Calculated properties

We ran DFT (r2SCAN) on FeI₃O₉ (P6₃) (remark: not the ground state) and found that its highest spin moment of any atom is 4.126 μB. Experiment gives FeI3O9 (P63) an ordered moment of 4.08 μB (for Fe, 1.6 K, neutron powder diffraction).
We ran DFT (PBE) on Bi2RuAlO6 (P4/mmm) (remark: doubtful) and found that its highest spin moment of any atom is 0.719 μB.
When CLa₆Mn₂₃ (Fm3̄m) is calculated with DFT (PBE), the highest spin moment of any atom is 2.820 μB.
We ran PBE+U on KMnMo₂O₈ (C2/m) and found that its highest spin moment of any atom is 3.810 μB.